DFT results

[r2SCAN meta-GGA] intermetallic SrPt₂CuGa(100) surface in No. 119, slab thickness = 8.3 Å: mean density of states in a window of roughly ±0.2 eV centred on E_F = 0.446 states/eV per atom
[DFT (PBEsol)] TiAlV₂C₄ (titanium aluminum vanadium carbide) in No. 12: heat of formation = -0.38 eV atom⁻¹
[r2SCAN meta-GGA] Ba2Pt5Cu5 in Pmmm, neutral Pt vacancy (next to 4 Cu and 4 Pt), 24-atom cell: average nearest-neighbor outward relaxation at the defect site = 0.001 angstrom, maximum host-atom displacement Δr_max = 0.059 angstrom
[DFT (PBEsol)] intermetallic Nb₆NiCu in No. 139: mean density of states in a window of roughly ±0.2 eV centred on E_F = 1.039 states/eV per atom, G_Hill = 45.65 GPa, isotropic Young's modulus in the Voigt–Reuss–Hill (VRH) scheme = 126.5 GPa, elastic stiffness constant C11 = 256.9 GPa, elastic stiffness constant C12 = 181.0 GPa, elastic stiffness constant C13 = 130.3 GPa
[DFT (PBEsol)] lead hafnium oxide (PbHfO₃) in No. 148: calculated minimum direct energy gap = 3.436 eV [experiment: PbHfO3 (perovskite, Pbam): band gap 3.4 eV (optical measurement)]
[AM05] intermetallic ZrCoPt₂(100) surface in No. 139, slab thickness = 5.8 Å: net spin moment = 0.35 μB/atom
[DFT-LDA] intermetallic HfTaAl₄ in No. 216, neutral Ta vacancy, 24-atom simulation cell, with respect to the elemental phases (remark: doubtful: it includes the strain energy of another functional's geometry): defect formation energy = 2.40 eV
[PBE0+SOC] Ru₂As₃P in No. 6 (remark: doubtful: the k-points may have missed a band edge, or a crossing of bands): calculated maximum bandgap in the neighbourhood of the Fermi energy = 1.567 eV, calculated energy of the lowest unoccupied state relative to the highest occupied state = 1.567 eV
[PET-OMAD-S (machine-learned potential)] intermetallic CaMg₂Cu₂ in No. 36: cell volume per atom = 20.2 Å3/atom
[MACE-MPA-0 (machine-learned potential)] intermetallic VZnPt₇ in No. 44: B_0 = 234 GPa
[HSE06 hybrid DFT] LaBi2Sb2 in Cmcm, (100) surface, 6.7 Å film: mean density of states in a window of roughly ±0.2 eV centred on E_F = 0.286 states/eV per atom
[MS0] Cs2NiH4 in I4/mmm: harmonic average of the effective mass of holes over crystal directions = 8.859 m₀
[DFT (PBEsol)] BaPd₄SnP₂ (barium palladium tin phosphide) in No. 123, neutral P vacancy, 32 atoms per supercell: mean density of states in a window of roughly ±0.4 eV centred on E_F = 0.543 states/eV per atom
[mBEEF] intermetallic Cr₂FeAl(110) surface in No. 216, slab thickness = 6.0 Å (remark: doubtful: it includes the strain energy of another functional's geometry): surface energy σ = 2.05 J/m²
[r2SCAN+SOC] intermetallic TiPtAl₅ in No. 123: mean density of states in a window of roughly ±0.4 eV centred on E_F = 0.439 states/eV per atom
[r2SCAN meta-GGA] FeCo₁₄Ge (iron cobalt germanide) in No. 123, neutral Ge-on-Co antisite defect (site 3 of 5), 32 atoms per supercell: mean density of states in a window of roughly ±0.4 eV centred on E_F = 0.782 states/eV per atom, spin polarisation of the electronic states near the Fermi level = -63.75 %, total spin magnetic moment of the cell = 52.77 Bohr magnetons, maximum local spin moment = 2.958 Bohr magnetons